Calculated properties

[G₀W₀@r²SCAN] α-CuN3, structure relaxed at the r²SCAN level: calculated minimum direct band gap = 2.79 eV; vs experimental value: band gap 4.17 eV
[DFT-r2SCAN] Sc4Pt2In (space group P63/mmc): Vzz(Pt) = 12.4 ×10²¹ V/m², asymmetry parameter η of the Pt EFG tensor = 0.00
[DFT-HSE06] KF5 (space group P-1): calculated minimum direct band gap = 4.14 eV, calculated band-gap energy (incl. SOC) = 4.14 eV
[r²SCAN with HSE06 band edges] ferroelectric LiNbO3 (space group R3c), native niobium interstitial, optimal growth conditions for forming the defect: defect formation energy at the valence band maximum (q = +5) = -17.37 eV, defect formation energy at the valence band maximum (q = +4) = -13.45 eV, defect formation energy at the valence band maximum (q = +3) = -9.52 eV, defect formation energy at the valence band maximum (q = +1) = -0.86 eV, defect formation energy at the valence band maximum (q = 0) = 3.48 eV, defect formation energy at the valence band maximum (q = -1) = 7.83 eV
[DD-RSH-CAM] monoclinic HfSe3Tl2 (space group P2_1/m), vanadium-for-hafnium substitution (remark: further charges may be stable): (1-/2-) double acceptor level above the valence band = 0.21 eV, (1-/2-) double acceptor level below the conduction band = 0.88 eV
[DFT-r2SCAN] monoclinic F5IrRb (space group C2/c): Ir NQCC (absolute value) = 228 MHz, highest Ir NQR frequency = 116 MHz
[DFT-r2SCAN] tetragonal Ir2ScTi (space group P4/mmm): Vzz(Ir) = -10.6 ×10²¹ V/m², asymmetry parameter η of the Ir EFG tensor = 0.93, Ir NQCC (absolute value) = 209 MHz, highest Ir NQR frequency = 119 MHz
[r²SCAN+U] rhombohedral O24P6Ta3W (space group R3), for T = 300 K: frequency ω at which the normalized cumulative κL reaches 90% = 126 cm-1
[DFT-r2SCAN] tetragonal AlIrSr (space group P4/nmm): Ir NQCC (absolute value) = 47.8 MHz, highest Ir NQR frequency = 23.9 MHz
[r²SCAN with HSE06 band edges] orthorhombic In2O5Ti (space group Pnma), native titanium interstitial (remark: further charges may be stable): (4+/3+) transition level below the conduction band = 0.69 eV
[r²SCAN with spin–orbit coupling] ScTi2Fe9 (space group R-3m): magnetocrystalline anisotropy coefficient = -0.53 MJ/m³, E_MCA = -0.048 meV per magnetic atom
[GW (G₀W₀@r²SCAN)] tetragonal CdCu2S4Si (space group I-42m): calculated VBM–CBM gap = 2.31 eV; vs experimental value: CdCu2S4Si (Pmn21): optical gap 2.52 eV (at an unstated temperature, by diffuse reflectance spectroscopy)